{"formula": "HfAu2", "sg": "#139", "xc": "DFT-PBEsol", "volume [Å³ per atom]": 17.9}
{"formula": "ordered LaP0.5As0.5", "sg": "#166", "xc": "PET-OMat-S (machine-learned potential)", "volume [Å³ per atom]": 28.7}
{"formula": "Zr2WTiTe8", "sg": "#12", "xc": "r2SCAN+rVV10", "volume [Å³ per atom]": 28.3}
{"formula": "Hf3ZrSe3Te5", "sg": "#156", "xc": "optPBE-vdW", "volume [Å³ per atom]": 29.9}
{"formula": "HfV2Ta6C6", "sg": "#71", "xc": "DFT-r2SCAN", "volume [Å³ per atom]": 12.6}
{"formula": "CaCuO2", "sg": "#65", "case": "under biaxial strain of +1.5% in the (010) plane", "xc": "MACE-MPA-0 (machine-learned potential)", "volume [Å³ per atom]": 12.4}
{"formula": "In3Y4Fe2", "sg": "#10", "xc": "DFT-r2SCAN", "volume [Å³ per atom]": 23.7}
{"formula": "Sr2AgCuS2F2", "sg": "#115", "xc": "PET-MAD-S 1.6 (machine-learned potential)", "volume [Å³ per atom]": 17.9}
{"formula": "Ag7Ge", "sg": "#225", "case": "under biaxial strain of -0.5% in the (001) plane", "xc": "PET-OMAD-S (machine-learned potential)", "volume [Å³ per atom]": 16.7}
{"formula": "CaCoNiGe2", "sg": "#131", "xc": "DFT-r2SCAN", "volume [Å³ per atom]": 16.3}
{"formula": "Y2PdMn3Sn4", "sg": "P-4m2", "xc": "DFT-PBEsol", "volume [Å³ per atom]": 21.0}
{"formula": "Y6IrO12", "sg": "#148", "case": "+1.5% axial strain in the [0001] direction", "xc": "DFT-PBEsol", "volume [Å³ per atom]": 13.3}
{"formula": "ordered PbTe0.5Se0.5", "sg": "#123", "xc": "DFT-PBEsol", "volume [Å³ per atom]": 27.8}
{"formula": "SiO2", "sg": "P1", "case": "+1% uniaxial strain along [100]", "xc": "non-SCC DFTB (tight binding)", "volume [Å³ per atom]": 16.3, "expt.": "unstrained SiO2 (P1): volume = 14.74 Å³/atom (diffraction)"}
{"formula": "ordered In0.75Ga0.25Se", "sg": "#160", "case": "under biaxial strain of +1% in the (0001) plane", "xc": "rev-vdW-DF2", "volume [Å³ per atom]": 28.9}
{"formula": "In4NAs2Sb", "sg": "#160", "case": "-2% axial strain in the [0001] direction", "xc": "DFT-PBEsol", "volume [Å³ per atom]": 26.0}